Computed values

| Crystal | Space group | System | observed | Method | Remark | Result |
|---|---|---|---|---|---|---|
| In2GaAlO6 | No. 187 | ε_biax = +3% in the (11-20) plane | - | SevenNet-l3i5+D3(BJ) (machine-learned potential) | - | energy relative to the unstrained cell 16.97 meV/atom; mean in-plane stress, positive in tension 7.948 GPa |
| wurtzite BP | - | - | BP (F-43m): smallest direct gap 4.25 eV (film, photo- and electroreflectance) | GW (G0W0@PBE) | - | calculated smallest direct gap 3.608 eV |
| MgIr2Al | No. 225 | - | - | PET-OMat-S (machine-learned potential) | - | volume 14.3 Å³/atom |
| NaLaMn2F8 | No. 97 | - | - | PBE+U | - | magnetic moment 0.00 μB/atom |
| ordered In0.5Al0.5Sb | No. 115 | - | - | GGA-PBE | - | bulk modulus 43 GPa |
| CaPbHf2O6 | No. 99 | - | - | GGA-PBEsol | doubtful | hole mass (harmonic mean over directions) 1.681 m_e |
| Ba3SnO4 | - | sheet, +1% uniaxial strain along a shortest lattice vector | - | GGA-PBEsol | doubtful | ionization potential 3.58 eV |
| ordered In0.5Ga0.5N | No. 8 | +3% [100] uniaxial strain, lateral dimensions fixed | - | PET-OMat-S (machine-learned potential) | - | energy relative to the unstrained cell 9.085 meV/atom; uniaxial stress, positive in tension 6.852 GPa |
| ZrTaGe2 | R-3m | - | - | PET-OMat-S (machine-learned potential) | without LO-TO splitting | highest zone-center phonon 244 cm-1 |
| GeHfO4 | No. 187 | - | - | GGA-PBEsol | without LO-TO splitting | highest zone-center phonon 1033 cm-1 |
| InB5P6 | No. 8 | - | - | PET-OMat-S (machine-learned potential) | - | elastic Debye temperature 672.7 K |
| SiSe2 | No. 152 | - | SiSe2 (Ibam): density 3.65 g/cm³ | GGA-PBEsol | - | lattice constant a 5.968 Å; lattice constant c 7.194 Å; density 4.176 g/cm³; mean distance to the nearest neighbour 2.304 Å; shortest distance from Se to its first shell of neighbours 2.304 Å; longest distance from Se to its first shell of neighbours 2.308 Å |
| C40 VSi2 | P6422 | -1.5% biaxial strain in the (10-10) plane | - | r²SCAN | - | density of states within about 0.2 eV of the Fermi level 0.520 states/eV per atom; energy relative to the unstrained cell 8.972 meV/atom; mean in-plane stress, positive in tension -7.958 GPa |
| Li3Fe3NbO8 | R-3m | - | - | r²SCAN | - | density of states within about 0.4 eV of the Fermi level 0.250 states/eV per atom; spin polarisation near the Fermi level -100 %; largest spin moment on one atom 3.972 μB |
| MgCdZn4O6 | No. 10 | ε_biax = -1.6% in the (001) plane | - | r²SCAN | - | longest distance from Mg to its first shell of neighbours 2.179 Å |
| AlScInN3 | No. 15 | ordered C2 structure with 71% unlike-atom pairs | - | vdW-DF-C09 | doubtful | hole mass (harmonic mean over directions) 0.599 m_e |
| CSiO4 | F-43m | - | - | GGA-PBE | doubtful | hole mass (harmonic mean over directions) 1.456 m_e |
| NbW | No. 221 | - | - | GGA-PBEsol | - | bulk modulus 249 GPa |
| CuAlF4 | Cmmm | - | - | GGA-PBEsol | - | density 3.807 g/cm³; mean distance to the nearest neighbour 1.871 Å; lattice constant b 7.553 Å; lattice constant c 2.838 Å; mean distance from the Al site to its 6 nearest neighbours 1.837 Å |
| In2SeS | R3m | +2.25% biaxial strain in the (0001) plane | - | PBE+D3(BJ) | - | volume 28.4 Å³/atom |
| Zr4Co7Ge6 | No. 229 | - | - | LDA | - | density of states within about 0.4 eV of the Fermi level 0.556 states/eV per atom |
| CdMnSeTe | R3m | no spin | - | GGA-PBE | - | volume 25.3 Å³/atom |
| HgAgO | No. 216 | - | - | GGA-PBEsol | - | density of states within about 0.2 eV of the Fermi level 0.260 states/eV per atom; mean Fermi velocity 6.394 10⁵ m/s |
| ordered Hg0.5Zn0.5Cl2 | - | atomically thin sheet | - | HSE06@PBE | - | calculated band gap 3.76 eV |